Calculated properties

BaO2Rh (Cmcm); GGA-PBEsol; formation energy -1.8 eV/atom
GaInPSb (R3m); LDA; volume 26 Å³/atom
AgBO2 (C2/m); DD-PBE0; theoretical band gap 4.4 eV
O3PbSn (R-3), at 9 GPa; GGA-PBEsol; volume 14 Å³/atom [expt.: O3PbSn (Fd-3m) at ambient pressure: volume = 15.39 Å³/atom (diffraction)]
AgPSr (P-6m2); SevenNet-0 (machine-learned potential); lowest optical phonon at the zone centre (negative if imaginary) 90.09 cm⁻¹
HfMgN2 (R-3m); GAM; volume 11 Å³/atom
AlOZr6 (R-3); mBEEF; volume 20 Å³/atom
MoS3Se5W3 (P3m1), -1% biaxial strain in the (0001) plane; OFR2; theoretical smallest direct gap 1.137 eV
BaZnTe2O7 (Ama2), at 2.5 GPa; r²SCAN; longest distance from Ba to its first shell of neighbours 2.975 Å; change in volume -2.905 %
Co2Sb2TaV (P-4m2); r²SCAN; magnetic moment 0.3 μB/atom
Ag3FO4Se (P-43m); GGA-PBEsol; longitudinal speed of sound in a polycrystal 3.537 km/s; transverse speed of sound in a polycrystal 0.718 km/s; elastic Debye temperature 100.4 K
BaGeO6Te (P-6c2); r²SCAN; volume 15 Å³/atom
B2CCu2La (I4/mmm); GGA-PBEsol; resistivity times mean free path, ρλ (in the basal plane) 10.87 10⁻¹⁶ Ω m²; resistivity times mean free path, ρλ (along c) 11.69 10⁻¹⁶ Ω m²; Poisson's ratio (Hill average) 0.300; longitudinal speed of sound in a polycrystal 5.787 km/s; transverse speed of sound in a polycrystal 3.093 km/s; elastic Debye temperature 447.6 K
F2LaLu3N2Se2 (Cm); GGA-PBEsol; static dielectric constant 15
Bi2Sb2S3 (R-3m); r2SCAN+D3(BJ); bulk modulus 35 GPa
Ba2LiO6Ru (Fm-3m); r²SCAN; volume 13 Å³/atom
Br6Na2PbSr (R3); TPSSh; theoretical band gap 4.8 eV
F6InLa (Fm-3m), -1% biaxial strain in the (001) plane; HSE06; theoretical smallest direct gap 8.441 eV; energy relative to the unstrained cell 2.804 meV/atom; mean in-plane stress, positive in tension -2.155 GPa
AlHfPd2Sr (I-4m2); rVV10; volume 22 Å³/atom
YGaN2 (P2/m); PET-MAD-S 1.6 (machine-learned potential); shear modulus (Hill average) 88.24 GPa; Young's modulus (Hill average) 226.7 GPa; Poisson's ratio (Hill average) 0.284; longitudinal speed of sound in a polycrystal 6.781 km/s; transverse speed of sound in a polycrystal 3.721 km/s; elastic Debye temperature 537.1 K
Mg6S5Te (Pm); r²SCAN; density 2.470 g/cm³; mean distance to the nearest neighbour 2.475 Å; lattice constant a 7.103 Å; lattice constant b 4.109 Å; lattice constant c 10.27 Å; β of the conventional cell 103.4 °
Hg2MgSe4Zn (P-42m); HSE06; theoretical band gap 1.2 eV
GaSSe2TeYZn (P1), on the lattice of ZnInGaSe2STe; HSE06; theoretical band gap 2.7 eV
AlNaSe4Sn (I-4); SCAN0; theoretical band gap 4.0 eV